Computed values

crystal; space group; functional; formation energy [eV/atom]; experimental value
Cd6InSb4I3; Fm-3m; r2SCAN+rVV10; -0.08; -
B1 potassium hydride; -; DFT-r2SCAN; -0.29; formation enthalpy = -57.7 kJ/mol (powder, tabulated standard enthalpy of formation)
ZnAlGeN3; C222; DFT-r2SCAN; -0.73; -
OsRe6Ru; #25; DFT-r2SCAN; -0.06; -
KDyTe2; R-3m; r2SCAN+rVV10; -1.66; -
S6Ta2Zr; #162; r2SCAN+rVV10; -1.36; -
ScMnCo2; Fm-3m; DFT-r2SCAN; -0.19; -
InHfN2; R-3m; DFT-r2SCAN; -0.82; -
TiNb2C3; P-3m1; DFT-r2SCAN; -0.77; -
zinc silicate-III; #62; r2SCAN+rVV10; -2.27; Zn2SiO4 (R-3): formation enthalpy = -1636.7 kJ/mol (298 K)
Ba5Ni6O12; #1; r2SCAN+U; -1.79; -
TiCrSi4; F222; DFT-r2SCAN; -0.31; -
C4Ta3Ti; #221; DFT-r2SCAN; -0.81; -
F5LiPd; #15; DFT-r2SCAN; -1.91; -
HMo4N3; #194; DFT-PBEsol; -0.51; -
MgZn2N2; C2/m; DFT-HSE06; -0.22; -